## ScSe3Y in P2_1/m
PBEsol results
remark: doubtful
total (electronic + ionic) dielectric constant: 18.3

## CNORb in R3m, cell parameters taken from KNCO
PBEsol results
total (electronic + ionic) dielectric constant: 3.6

## GeO4Si in I4_1md, ε_biax = +3% in the (001) plane, all other strains zero
PBEsol results
total (electronic + ionic) dielectric constant: 21.7

## Cs3NbO8 in I-42m
PBEsol results
total (electronic + ionic) dielectric constant: 10.0

## Au2AlGaO4 in R-3m
r²SCAN+D3(BJ)-ATM results
total (electronic + ionic) dielectric constant: 11.8

## Li2HfF6 in P-31m, at 3 GPa
r2SCAN results
total (electronic + ionic) dielectric constant: 8.1

## NaGaCl3Br in P1
PBEsol results
total (electronic + ionic) dielectric constant: 7.0

## Ge2H6KTl in Pm
PBEsol results
total (electronic + ionic) dielectric constant: 14.7

## vacancy-ordered double perovskite cesium hexabromohafnate in Fm-3m
PBEsol results
total (electronic + ionic) dielectric constant: 7.2

## hafnium zirconate in I4_1/a
PBEsol results
total (electronic + ionic) dielectric constant: 55.8
expt.: Hf0.5Zr0.5O2 (ferroelectric orthorhombic, Pca21): static permittivity = 40 (film, 10 nm, C-V measurement)

## Rb2SrZn2S4 in C2/m
PBEsol results
total (electronic + ionic) dielectric constant: 9.8

## CdSe3Zn2 in P3m1
PBEsol results
remark: doubtful
total (electronic + ionic) dielectric constant: 11.3

## In2N4ScY in Pmm2
SOGGA results
total (electronic + ionic) dielectric constant: 12.4

## Al5As2N3 in C2
PBEsol results
remark: doubtful
total (electronic + ionic) dielectric constant: 13.2

## AlCd2LiSe4 in I-4
PBEsol results
total (electronic + ionic) dielectric constant: 9.2

## HgS4Zn3 in P3m1, biaxial ε∥ = +2%, (0001) plane
PBEsol results
remark: doubtful
total (electronic + ionic) dielectric constant: 11.6

## AlP in F-43m, on the lattice of AlAs
PBEsol results
total (electronic + ionic) dielectric constant: 11.4
expt.: unstrained AlP (zincblende, F-43m): static permittivity = 9.8

## Zn3SnHg2S6 in P1
PBEsol results
remark: doubtful
total (electronic + ionic) dielectric constant: 14.9

## NaC9H7O7 in P-1
PBEsol results
total (electronic + ionic) dielectric constant: 4.7

## Br4CuIn in I-4
PBEsol results
remark: doubtful
total (electronic + ionic) dielectric constant: 6.6

## CaMgRb2Sb2 in P-4m2
PBEsol results
remark: doubtful
total (electronic + ionic) dielectric constant: 11.9

## rutile MgF2 in P42/mnm, +2% biaxial strain in the (110) plane
r2SCAN results
total (electronic + ionic) dielectric constant: 5.4
expt.: unstrained MgF2 (P42/mnm): static permittivity = 5.5

## Br2HK in R-3m
PBEsol results
total (electronic + ionic) dielectric constant: 6.7

## AlO3Si in P-31m
PBEsol results
total (electronic + ionic) dielectric constant: 7.2